Compound  Space group  Case  Method  Theoretical min. direct gap [eV]  expt.
ordered Ga0.75Al0.25N  No. 8  +1% isotropic strain within the (001) plane  GGA-PBEsol  2.129  Ga0.75Al0.25N (alloy, P63mc): band gap 3.95 eV (film, 106 nm, 300 K, spectroscopic ellipsometry)
AuAsP2O7  No. 5  -  PBE0@PBE  4.791  -
orthorhombic MgSiN2  -  -  HSE06@PBE  5.937  MgSiN2 (Pna21): smallest direct gap 6.35 eV (film, optical transmittance)
AgAu3O2  R-3m  +0.75% biaxial strain in the (0001) plane  GGA-PBEsol  1.076  -
InAl2Sb3  P3m1  -  GGA-PBE  0.848  -
Bi2S3  No. 166  +0.75% isotropic strain within the (0001) plane  PBEsol0  1.863  Bi2S3 (Pnma): smallest direct gap 1.7 eV (electrodeposited film)
cubic SrTiO3  Pm-3m  -1% uniaxial strain along [110]  GW (G0W0@PBE)  3.624  unstrained SrTiO3 (cubic perovskite, Pm-3m): smallest direct gap 3.75 eV
cubic ZrO2  -  -  r²SCAN  4.269  ZrO2 (monoclinic, P21/c): smallest direct gap 5.3 eV (electron energy loss spectroscopy)
ordered CsPbBr0.5Cl2.5  No. 139  -  HSE06@PBE  2.483  -
Zn2P2O7  No. 12  constrained to the Zn2V2O7 lattice  GGA-PBE  2.925  -
Nb2TaAsO10  No. 6  -  WC  2.204  -
SnPbCl4  No. 166  -1.2% isotropic strain within the (11-20) plane  GGA-PBE  3.134  -